DFT results

Compound; Symmetry; Case; measured; Functional; Remark; Result
ordered Cs1.5K0.5AgSb; Pm; +3% biaxial strain parallel to (001); -; GGA-PBE; -; "a 7.139 Å; unit-cell edge length b 7.002 Å; lattice constant c 7.192 Å; ρ 4.348 g/cm^3; nearest-neighbor distance averaged over all atoms 3.289 Å; shortest Cs–X distance (X in the first shell) 3.868 Å"
spinel ZnGa2O4; Fd-3m; -; -; HSE06@PBE; -; computed band-gap energy 4.30 eV
CuPt-ordered In0.5Al0.5P; -; -; -; GGA-PBEsol; -; formation energy from the elements -0.37 eV/atom
PdCoSi4; R-3m; uniaxially strained by -1% along [0001]; -; AM05; doubtful: the average over energy may be far from the value at the Fermi level itself, and can even change the other way; density of states within about 0.4 eV of the Fermi energy 0.227 states/eV per atom
ZrTi2NbN4; Cmmm; -; -; GGA-PBE; -; computed band-gap energy 0.00 eV
cubic CdS; F-43m; uniaxially strained by -0.75% along [111]; unstrained CdS (F-43m): volume 24.81 Å³/atom (diffraction); Stillinger-Weber (force field); -; cell volume per atom 24.7 A^3/atom
GaScYN3; P3m1; -; -; PET-MAD-S 1.6 (machine-learned potential); -; K_0 187 GPa
MgBe2P2; P-3m1; -; -; GGA-PBE; -; cell volume per atom 14.3 A^3/atom